r2SCAN meta-GGA gives hexagonal cadmium(II) selenide (No. 194) an atomic volume of 23.2 Å3/atom. In experiments on CdSe (P63mc), the volume is 28.05 Å³/atom (diffraction). MACE-MPA-0 (machine-learned potential) predicts that orthorhombic CoAg2NiAl4 (No. 47) has an atomic volume of 13.9 Å3/atom. GGA-PBEsol predicts that monoclinic W2IrPt (No. 10) (2 + 2 superlattice) has an atomic volume of 14.9 Å3/atom. r2SCAN meta-GGA gives monoclinic Mg2YLuAu4Zn4 (No. 13) (2 + 2 superlattice) an atomic volume of 18.6 Å3/atom.